DFT results

According to DFT (r2SCAN), hexagonal SrCa2Ge6 (space group P6/mmm, No. 191) has a minimum Ge–Ge interatomic distance of 2.49 Å, a NN Ca–Ge separation of 3.32 Å and a NN Sr–Ge separation of 3.35 Å.

At the DFT (r2SCAN) level, orthorhombic Mg8IrZn2 (space group Imm2, No. 44) shows a ΔEf of -0.14 eV atom⁻¹.

At the r²SCAN + SOC level, rhombohedral RbLaBe2F8 (space group R-3, No. 148) shows a spin-orbit-induced spin splitting in the valence band of 0.00 meV, a spin-splitting coefficient αVB of 0.00 eV Å, a spin-splitting energy ΔE (CB) of 0.00 meV and a spin-splitting parameter α of the conduction band of 0.00 eV Å.

According to DFT (r2SCAN), perovskite-type rubidium niobate (space group Amm2, No. 38) has an average electron effective mass of 0.70 m_0.

According to hybrid DFT (HSE06), orthorhombic KNb8O14 (space group Pbam, No. 55) has a calculated bandgap energy of 0.21 eV.

According to DFT (r2SCAN), orthorhombic NaMoO2(AsO4) (space group Pca21, No. 29) has a calculated minimum vertical gap between the valence and conduction bands of 3.17 eV.

At the r²SCAN+rVV10 level, Na2In2GeS6 (space group Cc) shows a mh* at 3° from [101] of 0.65 m_0, a mh* at 3° from [10−1] of 8.3 m_0 and a hole mass along the b-axis of 17 m_0.

According to hybrid DFT (HSE06), monoclinic BaFe2(SeO3)4 (space group P2/c, No. 13) has a calculated bandgap energy of 3.51 eV.

According to r²SCAN+rVV10, C14H14N4O4 (space group P-1) has a 45 component of the elastic stiffness tensor in Voigt notation of 9.9 GPa, a 46 component of the elastic stiffness tensor in Voigt notation of -10.9 GPa and a 56 component of the elastic stiffness tensor in Voigt notation of -17.8 GPa.

According to r²SCAN+U+rVV10, monoclinic InTiVBr6 (space group C2, No. 5) has an effective valence band density of states (300 K) of 4.5e+19 cm^-3, an E(VB) − E(VB−1) in the spin channel of the valence-band maximum of 0.17 eV and an absolute VBM↑–VBM↓ separation of 0.31 eV.

According to DFT (r2SCAN), Ba3Sr6Zn (space group P-3m1) has a NN Sr–Zn separation of 3.22 Å, a minimum Sr–Sr interatomic distance of 4.35 Å, a NN Ba–Sr separation of 4.43 Å and a minimum Ba–Ba interatomic distance of 4.44 Å.

According to r²SCAN+rVV10, Pb2InUS6 (space group R3) has a net spin moment of 0.00 μ_B/atom.

According to r²SCAN+rVV10, La4N2Te2Se (space group C2/m) has a VB1–VB2 splitting of 0.23 eV.

At the DFT (r2SCAN) level, tetragonal Ca2MgAu4Al3 (space group P-4m2, No. 115) shows a density of electronic states at εF of 0.49 per eV per atom.

At the DFT (r2SCAN) level, monoclinic SrTiSi2O7 (space group C2, No. 5) shows an average Bader volume of Sr of 15.7 Å^3, an average Bader volume of Ti of 7.1 Å^3, an average Bader volume of Si of 2.8 Å^3 and an average Bader volume of O of 14.6 Å^3.

At the DFT (r2SCAN) level, MgTiNi4 (space group F-43m) (remark: metallic, and in good metals electrons carry most of the heat) shows an electronic thermal conductivity LσT at 300 K (Wiedemann–Franz) of 24 W/mK, a B/G of 2.10, a longitudinal wave velocity of 6.41 km/s, a S-wave velocity VS of 3.46 km/s, an average acoustic velocity of 3.87 km/s, a TD of 498 K and a κ_min of 1.4 W/mK.

According to DFT (r2SCAN), orthorhombic GdY2Rh2PdTl3 (space group Amm2, No. 38) has a density of electronic states at εF of 0.59 per eV per atom.

According to DFT (r2SCAN), Y3AuC2 (space group P63/mmc) has a NN Y–C separation of 2.41 Å and a NN Y–Au separation of 3.12 Å.

At the DFT (r2SCAN) level, Co2VGa (space group Fm-3m) shows a net spin moment of 0.50 μ_B/atom. In the lab, it shows a saturation moment per atom of 0.4825 μB (L2_1 cubic full Heusler, 0 K, vibrating sample magnetometry).

At the r²SCAN+rVV10 level, trigonal Cs3PbCd2Br9 (space group P-3m1, No. 164) shows a mh* (ab plane) of 0.65 m_0 and a hole eff. mass (c direction) of 0.73 m_0.

At the r²SCAN+rVV10 level, TaNiTe2 (space group P3m1) shows a calculated band gap in the presence of spin-orbit coupling of 0.00 eV.

According to DFT (r2SCAN), hexagonal La2Mg6Si3 (space group P-62m, No. 189) has an interband ε2 at 3 eV of 19 and an interband ε2 at 5 eV of 5.0.

According to r²SCAN+rVV10, orthorhombic LaY2Sb (space group Cmcm, No. 63) has a DOS at the Fermi level (SOC included) of 0.69 per eV per atom.

At the DFT (r2SCAN) level, monoclinic Fe2CoZnC (space group C2/m, No. 12) shows a ΔEf of 0.11 eV atom⁻¹.